Calculated properties

trigonal ordered GaSe0.5S0.5 (P-3m1), ultrathin sheet, 1 monolayer by DFT (LDA) (remark: doubtful) => ionization potential 6.15 eV
Ni4TiSi3 (R3) by revTPSS => theoretical E_g 0.00 eV
SnSiGe2 (Cm) by DFT-PBEsol => mass density 4.637 g/cm3, average nearest-neighbour interatomic distance 2.467 Å, unit-cell parameter a 9.823 Å, length of lattice vector b 4.098 Å, c lattice constant 7.147 Å, lattice parameter β (conventional cell) 133.4 deg
rhombohedral LaN3O6 (R3m), nitrogen-site carbon (CN), 6.67% C substitution by DFT-PBEsol => total magnetic moment per cell 0.936 μ_B, largest on-site spin moment 0.053 μ_B
monoclinic LaNb2O8Y (C2) by DFT-PBE => unit-cell parameter a 7.322 Å, length of lattice vector b 11.38 Å, c lattice constant 5.218 Å
tetragonal GaO6Sr2Ta (100) (I4/m), t_film = 11.1 Å by DFT-r2SCAN => average nearest-neighbour interatomic distance 2.031 Å, distance between the top and bottom atomic planes of the slab 10.47 Å, min. internuclear distance 1.810 Å
YCu2 (Imma), (100) surface, 8.5 Å film by DFT-r2SCAN => theoretical E_g 0.00 eV [lab value: bulk YCu2 (Imma): band gap 0 eV (a metal, no gap)]
cuprite-type Ag2O (111), t_film = 11.1 Å by PBE+D3(BJ) => surface formation energy 0.82 J/m^2
monoclinic C5Ta4Zr (C2/m), neutral oxygen at an interstitial site (O_i), 30-atom simulation cell, with respect to the elemental phases by MACE-MPA-0 (machine-learned potential) => formation energy E_f 1.79 eV
orthorhombic MoTa (100) (Cmmm), t_film = 6.5 Å by DFT-PBE => average nearest-neighbour interatomic distance 2.651 Å, distance between the top and bottom atomic planes of the slab 4.716 Å, min. internuclear distance 2.633 Å
rhombohedral BiSbSeTe2 (R3m) by PET-OMat-S+D3(BJ) (machine-learned potential) (remark: without LO-TO splitting) => top zone-centre optical mode 169 cm-1
monoclinic ordered Hf0.5Ti0.5GaAs (C2) by MACE-MPA-0 (machine-learned potential) => G_Hill 56.45 GPa, Hill Young's modulus E_H 142.9 GPa
PtAl2 (I4/mcm), (100) surface, 6.1 Å film by DFT-PBE => average nearest-neighbour interatomic distance 2.500 Å, distance between the top and bottom atomic planes of the slab 4.505 Å, min. internuclear distance 2.500 Å
In2Ga3As4Sb (Cm) by PET-OMat-S (machine-learned potential) => G_Hill 29.46 GPa, Hill Young's modulus E_H 74.08 GPa, ν (Hill average) 0.258, Vickers hardness predicted by an empirical model 4.448 GPa, speed of sound (longitudinal, polycrystalline) 4.149 km/s, transverse sound velocity v_t of the polycrystalline aggregate 2.371 km/s
GeO2 (P43212), (100) surface, 5.0 Å film by DFT-PBEsol => surface formation energy 0.46 J/m^2
trigonal GeMgN2 (P3m1), neutral magnesium vacancy (VMg), simulation box of 36 atoms by DFT-PBEsol => total magnetic moment per cell 2 μ_B, largest on-site spin moment 0.383 μ_B
hexagonal NbSe8W3 (P-6m2), selenium-site sulfur (SSe) (site 2 of 4), substituted fraction x = 1/24 by r2SCAN+rVV10 => unit-cell parameter a 3.333 Å, c lattice constant 26.09 Å, ⟨d⟩ from the doped site to its 3 NNs 2.416 Å, ΔV/V (per-atom volumes) -0.484 %
Mg4ZnO5, (100) film, about 9 Å thick ({211} on the underlying cubic axes), with Sn for the outermost Mg by HSE06@PBE => theoretical minimum vertical band gap 2.569 eV
TaVNbWO8 (Imm2), (010) surface, 10.2 Å film by DFT-PBEsol => surface formation energy 1.07 J/m^2
manganosite (MnO) by WC (remark: not the ground state) => net magnetic moment μ 2.36 μB per atom
monoclinic AlGaIn4N6 (Cm) by MACE-MPA-0 (machine-learned potential) => formation enthalpy -0.30 eV/atom
trigonal ordered Cd0.5Mg0.5S (P3m1) by DFT-PBE => unit-cell parameter a 4.123 Å, c lattice constant 6.671 Å
rhombohedral CGe6Si7 (R3m), neutral silicon vacancy (VSi) (site 3 of 7), simulation box of 42 atoms by WC => density of states within about 0.4 eV of the Fermi energy 0.215 states/eV per atom
rhombohedral B6Mn2Ti (R-3m), neutral hydrogen at an interstitial site (H_i), 36-atom simulation cell, with respect to the elemental phases by MACE-MPA-0 (machine-learned potential) => formation energy E_f 1.24 eV
α-B2Mo (10-11) (P6/mmm), t_film = 8.2 Å by DFT (LDA) (remark: doubtful: it includes the strain energy of another functional's geometry) => surface formation energy 1.67 J/m^2
Al4SbPAs2 (Pm), neutral P vacancy, 32-atom cell, from the pure elements by LAK (remark: doubtful: it includes the strain energy of another functional's geometry) => formation energy E_f 4.74 eV
α-CsF2H (I4/mcm), neutral hydrogen vacancy (VH), simulation box of 32 atoms by PBE0@PBE => theoretical highest occupied to lowest unoccupied eigenvalue gap 5.085 eV, total magnetic moment per cell 1 μ_B, largest on-site spin moment 0.377 μ_B
monoclinic CrO8TiV2 (C2/m) by DFT-PBE => mean Cr–neighbor distance (6 nearest neighbors) 2.007 Å, mean Ti–neighbor distance (6 nearest neighbors) 2.008 Å
orthorhombic ordered W0.5Mo0.5Ge0.5Si1.5 (010) (Amm2), t_film = 6.8 Å by PW91 => E_vac − E_F 4.30 eV
cubic Cs2I6Sn (111) (Fm-3m), t_film = 7.0 Å by PBE0@PBE => theoretical minimum vertical band gap 2.201 eV
C54 TiSi2 (Fddd) by PW91 => density of states within about 0.2 eV of the Fermi energy 0.365 states/eV per atom
Cd2HgZnTe4 (P3m1), Bi substituting for Te (next to 3 Hg and 1 Zn), 1 in 16 by DFT-PBEsol => substitution energy E_sub 1.21 eV